Simulation summary

## A15 Nb3Al [Pm-3n], Y substituting for Nb, 1 in 24
r²SCAN results
lattice parameter along the a axis: 5.219 angstrom
mean dopant-site bond length (CN = 14): 3.127 angstrom
change in average atomic volume: 2.072 %

## ZrSnS2Te2 [P3m1, No. 156], point defect In_Sn (next to 6 S), 1/8 substitution
r2SCAN+D3(BJ) results
lattice parameter along the a axis: 3.837 angstrom
c-axis lattice parameter: 25.45 angstrom
mean dopant-site bond length (CN = 6): 2.661 angstrom
change in average atomic volume: -0.650 %

## hafnium pyrovanadate (HfV2O7) [Pa-3, No. 205], point defect Ge_O (next to 2 V), 1/28 substitution
HSE results
calculated maximum bandgap in the neighbourhood of the Fermi energy: 2.102 eV
calculated gap between the highest occupied and lowest unoccupied levels: 1.317 eV
total spin moment m_s of the cell: 2 μB

## AuAlS2 [P2/c, No. 13], (110) facet, d_slab = 15.7 Å
GGA-PBEsol results
VBM depth below vacuum: 6.14 eV

## SrCaAg2 [P4/mmm]
PET-MAD-S 1.6 (machine-learned potential) results
remark: without LO-TO splitting
maximum zone-center phonon frequency (no LO-TO splitting): 175 cm⁻¹

## monoclinic NiTi, (001) facet, d_slab = 4.6 Å
r²SCAN results
electron work function: 3.88 eV

## ceria (CeO2) [Fm-3m], (111) surface, 6.2 Å film
optB88-vdW results
VBM depth below vacuum: 6.37 eV
experiment: CeO2 (Fm-3m): ionisation energy 7.55 eV (film, (111) face, photoelectron spectroscopy)

## MgGeP2 [I-42d]
HSE results
calculated maximum bandgap in the neighbourhood of the Fermi energy: 2.106 eV
calculated gap between the highest occupied and lowest unoccupied levels: 2.106 eV
experiment: MgGeP2 (sphalerite, F-43m): band gap 2.0 eV

## La3NPBi [P21/m]
PET-OMat-S (machine-learned potential) results
Hill shear modulus: 24.12 GPa
modulus of elasticity (Hill average): 60.87 GPa
isotropic Poisson ratio (VRH): 0.262
polycrystalline P-wave velocity: 3.553 km s⁻¹
transverse wave speed c_T in a polycrystalline solid: 2.019 km s⁻¹
θ_D from the mean sound velocity: 211.9 K

## WTiO4 [P2_1, No. 4], (001) facet, d_slab = 10.1 Å
HISS+SOC results
calculated E_gap: 0.90 eV

## PdZn3 [Pm-3m, No. 221], (111) facet, d_slab = 8.8 Å
OFR2 results
specific surface energy: 1.05 J m⁻²

## NaLiSn2Br6 [R3], neutral Br vacancy (site 2 of 2), 30-atom cell, from the pure elements
GGA-PBEsol results
defect formation energy: 2.91 eV

## PtTe2 [P-3m1], Ti substituting for Pt, 11.1% Ti
r²SCAN results
lattice parameter along the a axis: 3.998 angstrom
c-axis lattice parameter: 5.852 angstrom
mean dopant-site bond length (CN = 6): 2.772 angstrom
change in average atomic volume: 3.821 %

## CaHfIr [P4/nmm, No. 129], point defect Nb_Hf, 1/8 substitution
AM05 results
D(E) averaged from about 0.4 eV below to about 0.4 eV above E_F: 0.884 states/eV per atom

## CuCdGaS3 [Cm, No. 8], (010) facet, d_slab = 7.7 Å
GGA-PBEsol results
calculated min. direct gap: 1.287 eV

## TiWRu3Co3 [P-4m2, No. 115], point defect Co_Ru^× (next to 6 Co, 2 Ru, 2 Ti and 2 W), 32 atoms per supercell
r²SCAN results
D(E) averaged from about 0.4 eV below to about 0.4 eV above E_F: 1.037 states/eV per atom